1. Cr<sub>3</sub>Ti<sub>3</sub>HfN<sub>7</sub> (No. 160), Pb-on-Ti substitution (site 1 of 3), 11.1% Pb doping: r2SCAN (remark: doubtful: a reported test of magnetic order or of stability may not show what is said of it) total magnetic moment per cell 20.64 μ_B, largest on-site spin moment 2.723 μ_B
2. LiSrCrF6 (P312), neutral F vacancy, 27-atom cell: r2SCAN maximum host-atom displacement Δr<sub>max</sub> 0.267 Å
3. Chevrel-phase Mo<sub>3</sub>S<sub>4</sub>, vanadium-on-Mo substitution, 1 out of 12: MACE-MPA-0 (machine-learned potential) substitution energy E<sub>sub</sub> -0.49 eV
4. ordered Cu<sub>2</sub>Mo<sub>0.5</sub>W<sub>1.5</sub>O<sub>7</sub> (No. 1): PBEsol (remark: doubtful) effective mass of electrons 2.81 m_0
5. Ga<sub>2</sub>ZnCu<sub>2</sub>S<sub>5</sub> (No. 8): r2SCAN mean S–neighbor distance (4 nearest neighbors) 2.303 Å
6. HP3-silicon disulfide, W-on-Si substitution, 1 out of 8: PBEsol median energy of optical transitions 5.248 eV
7. InAg<sub>2</sub>MgF<sub>7</sub> (No. 74), Al-on-In substitution, 1 out of 4: r2SCAN substitution energy E<sub>sub</sub> -4.33 eV
8. SnNiMn(110) surface (No. 216), thickness t = 10.2 Å: r2SCAN (remark: doubtful) spin polarization P close to the Fermi level 5.96 %
9. Sn<sub>2</sub>Al<sub>2</sub>Si<sub>2</sub>O<sub>11</sub> (No. 2): SevenNet-l3i5+D3(BJ) (machine-learned potential) (remark: doubtful: the cell and its end members may not have kept one structure) E<sub>mix</sub> (ref. Al<sub>2</sub>Si<sub>4</sub>O<sub>11</sub> and Al<sub>2</sub>Sn<sub>4</sub>O<sub>11</sub>, both P-1) 94.34 meV atom⁻¹
10. InTi<sub>2</sub>Ba<sub>3</sub>O<sub>9</sub> (No. 164), neutral Ti-site vacancy, supercell of 30 atoms: HSE06 density of states within about 0.4 eV of the Fermi energy 0.176 states/eV per atom, spin polarization P close to the Fermi level -80.17 %, total magnetic moment per cell 6 μ_B, largest on-site spin moment 0.969 μ_B
11. ScYO<sub>2</sub> (No. 166), neutral O self-interstitial, supercell of 28 atoms: HSE06 (remark: doubtful) total magnetic moment per cell 0.500 μ_B, largest on-site spin moment 0.096 μ_B
12. Cu<sub>6</sub>Pd (No. 166), Zn-on-Cu substitution (site 3 of 3), 1 out of 24: HSE06 density of states within about 0.4 eV of the Fermi energy 0.227 states/eV per atom
13. CuCo<sub>3</sub>TaTi (No. 160), Zr-on-Ti substitution, 1 out of 4: HSE06 (remark: doubtful: the cells may differ in a second way, such as a distortion that only some of them made, so their differences needn't come from the stated change) substitution energy E<sub>sub</sub> -0.07 eV
14. H<sub>2</sub>V<sub>2</sub>O<sub>5</sub> (No. 12): HSE06 (remark: doubtful) calculated band-gap energy 2.08 eV; vs measured: H2V2O5 (C2/m): optical gap 1.2 eV (nanostructure, absorption onset from reflectance)
15. AuPdCa<sub>2</sub>(110) surface (No. 225), thickness t = 10.0 Å: HISS+SOC density of states within about 0.2 eV of the Fermi energy 0.339 states/eV per atom
16. ZnAuNi<sub>2</sub>(100) surface (No. 59), thickness t = 10.6 Å: r2SCAN surface energy γ 1.51 J/m²
17. ZnAl2Se3Te (P1), Ag substituting for Zn, 1 in 5: PBEsol (remark: doubtful: the moment doesn't fit the electron count, so bands are partly filled on this k-mesh) calculated maximum bandgap in the neighbourhood of the Fermi energy 1.766 eV, calculated E<sub>gap</sub> (HOMO-LUMO) 0.000 eV
18. AgPtF<sub>6</sub> (No. 148), neutral antisite Ag on the Pt sublattice, supercell of 32 atoms: r2SCAN density of states within about 0.4 eV of the Fermi energy 0.500 states/eV per atom
19. KNbO3 (P4mm), Cr substituting for Nb, 25% Cr: PBEsol total magnetic moment per cell 0.999 μ_B, largest on-site spin moment 0.904 μ_B
20. In<sub>3</sub>Zr<sub>2</sub>Sc(100) surface (No. 65), thickness t = 6.6 Å: MS0 density of states within about 0.2 eV of the Fermi energy 1.173 states/eV per atom
21. Bi<sub>3</sub>Sb<sub>9</sub>Se<sub>10</sub>Cl<sub>2</sub>Te<sub>6</sub> (No. 1), two solute atoms far from each other: r2SCAN+D3(BJ)-ATM (remark: doubtful: the cells may differ in a second way, such as a distortion that only some of them made, so their differences needn't come from the stated change) E<sub>int</sub> of the pair (< 0 for attraction) -0.334 eV
22. BiCuSr(11-20) surface (No. 194), thickness t = 4.6 Å: GAM (remark: doubtful: it includes the strain energy of another functional's geometry) surface energy γ 0.43 J/m²
23. Si<sub>3</sub>CGe<sub>2</sub>(11-20) surface (No. 156), thickness t = 5.5 Å: rev-vdW-DF2 work function φ 4.93 eV
24. In<sub>2</sub>CdSiAs<sub>4</sub> (No. 121), neutral As-site vacancy, 32-site supercell, all Δμ = 0 relative to the elemental phases: SG4 (remark: doubtful: it includes the strain energy of another functional's geometry) formation enthalpy 2.42 eV